{"compound": "sodium silver tin selenide NaAg3SnSe4", "space_group": "P-43m", "method": "r²SCAN", "theoretical band gap [eV]": 0.7}
{"compound": "V-Mo-Mn-Cr compound V6Mo3MnCr2", "space_group": "Cmmm", "system": "-1.2% axial strain in the [010] direction", "method": "HSE12s+SOC", "theoretical band gap [eV]": 0.0}
{"compound": "potassium magnesium arsenide KMg4As3", "space_group": "P4/mmm", "method": "M06-HF", "theoretical band gap [eV]": 5.4}
{"compound": "lead tin oxide PbSnO3", "space_group": "R-3", "method": "HSE06", "remark": "doubtful: it relaxed to a cell whose proportions differ from the given one's by over 8%", "theoretical band gap [eV]": 4.5, "measured": "PbSnO3 (Fd-3m): band gap = 2.8 eV (powder, UV-vis diffuse reflectance)"}
{"compound": "GeS2", "space_group": "Ibam", "method": "HISS", "remark": "doubtful: it relaxed to a cell whose proportions differ from the given one's by over 8%", "theoretical band gap [eV]": 4.2, "measured": "GeS2 (amorphous): optical gap = 3.2 eV (298 K, approximate)"}
{"compound": "BaMnSO", "space_group": "P21/m", "method": "N12-SX", "theoretical band gap [eV]": 2.7}
{"compound": "scandium carbide Sc2C", "space_group": "R-3m", "system": "in the unit cell of Y2C", "method": "MS2", "theoretical band gap [eV]": 0.0}
{"compound": "potassium calcium indium chloride KCa2InCl6", "space_group": "R3", "method": "TPSSh", "theoretical band gap [eV]": 4.6}
{"compound": "Mn-Co-Al compound MnCo2Al4", "space_group": "R-3m", "method": "r²SCAN", "remark": "not the ground state", "theoretical band gap [eV]": 0.0}
{"compound": "SnSi2", "space_group": "I41/amd", "system": "+0.8% biaxial strain in the (110) plane", "method": "GGA-PBEsol", "theoretical band gap [eV]": 0.0}
{"compound": "Ca-Lu compound CaLu3", "space_group": "P-6m2", "method": "HSE12s", "theoretical band gap [eV]": 0.0}
{"compound": "tin platinum sulfide SnPtS4", "space_group": "P-3m1", "system": "+4.5% uniaxial deformation along [1-100], cell otherwise fixed", "method": "LDA", "theoretical band gap [eV]": 0.4}
{"compound": "Mg-Zn-Al compound MgZnAl", "space_group": "Imma", "method": "WC", "theoretical band gap [eV]": 0.0}
{"compound": "yttrium indium scandium telluride YInSc2Te2", "space_group": "P4mm", "system": "(001) biaxial strain, ε = +0.8%", "method": "GGA-PBEsol", "theoretical band gap [eV]": 0.0}
{"compound": "stannite Ag2CdSnSe4", "system": "(110) biaxial strain, ε = +4.5%", "method": "HSE06", "theoretical band gap [eV]": 0.6}
{"compound": "Ba-Pt-Sn compound BaPtSn3", "space_group": "I4mm", "method": "HSE06", "theoretical band gap [eV]": 0.0}
{"compound": "scheelite-type ZrSiO4", "method": "HSE06", "theoretical band gap [eV]": 5.9, "measured": "ZrSiO4 (phase not stated): band gap = 6.5 eV (approximate)"}
{"compound": "zirconium ruthenium tin germanide Zr3Ru6SnGe2", "space_group": "Immm", "method": "HSE06", "theoretical band gap [eV]": 0.6}
{"compound": "CaPtPb2O6", "space_group": "Cmmm", "system": "at 5 GPa", "method": "GGA-PBEsol", "theoretical band gap [eV]": 0.0}
{"compound": "AgTaO3", "space_group": "R-3", "method": "DSH", "theoretical band gap [eV]": 5.1}
{"compound": "ordered CaCuAs0.5Sb0.5", "space_group": "P-6m2", "system": "ε_biax = +2.4% in the (10-10) plane, all other strains zero", "method": "HSE06", "remark": "doubtful", "theoretical band gap [eV]": 0.3}
{"compound": "hafnium niobium gallium carbide HfNbGaC", "space_group": "P-3m1", "method": "GGA-PBEsol", "theoretical band gap [eV]": 0.0}
{"compound": "barium lanthanum nitride BaLaN", "space_group": "P4/nmm", "method": "HSE06", "theoretical band gap [eV]": 0.0}
{"compound": "barium yttrium oxide BaY2O4", "space_group": "Fd-3m", "system": "ε_biax = +2.25% in the (110) plane, all other strains zero", "method": "HSE06", "theoretical band gap [eV]": 4.7}